Computed values

compound, space group, case, measured, theory, remark, result
RbCu2VS4, No. 40, +6.75% shear strain between [100] and [010], unstrained RbCu2VS4 (Ama2): band gap = 1.45 eV (optical measurement), HISS, -, theoretical band gap 2.56 eV
MgBr2, R-3m, -, -, rev-vdW-DF2, -, lowest optical phonon at the zone centre (negative if imaginary) 91.89 cm⁻¹; mean lattice thermal conductivity at 300 K 4.090 W/(m K); lattice thermal conductivity across the c axis at 300 K 5.691 W/(m K); mean lattice thermal conductivity at 300 K with a single isotope of each element 4.126 W/(m K)
Pd2ZnAl, No. 123, -, -, HSE06 hybrid DFT, -, elastic constant C13 142.8 GPa; elastic constant C33 158.4 GPa; elastic constant C44 82.45 GPa; Poisson's ratio (Hill average) 0.384
Zr2Pt2AlSb, No. 122, -, -, HSE06 hybrid DFT, -, theoretical band gap 1.48 eV
VCoSi, No. 216, +0.8% biaxial strain in the (001) plane, "unstrained VCoSi (Pnma): volume = 12.23 Å³/atom (293 K, diffraction)", DFT (PBEsol), -, volume 13.0 Å³ per atom
Lu2PbI2, No. 166, -, -, r²SCAN+D3(BJ), -, lowest optical phonon at the zone centre (negative if imaginary) 55.88 cm⁻¹
ZnInAlTe4, No. 82, -, -, HSE06 hybrid DFT, -, theoretical band gap 1.92 eV
KBrF2, No. 166, -, -, r2SCAN meta-GGA, without LO-TO splitting, top optical phonon 458 cm⁻¹
Na2CuNbS4, I-42m, -, -, evGW0@r²SCAN, -, theoretical band gap 1.89 eV
CsCl-type CoSi, Pm-3m, +1% uniaxial strain along [001], -, DFT (PBEsol), -, lowest optical phonon at the zone centre (negative if imaginary) 281.7 cm⁻¹
Al2InGa2As5, Cm, +1.2% biaxial strain in the (010) plane, -, r2SCAN meta-GGA, without LO-TO splitting, top optical phonon 354 cm⁻¹
Li4Se3S, P3m1, +3.6% shear strain between [0001] and [11-20], -, HSE06 hybrid DFT, doubtful: two programs disagree under PBEsol, shortest distance from Li to its first shell of neighbours 2.496 Å; longest distance from Li to its first shell of neighbours 2.883 Å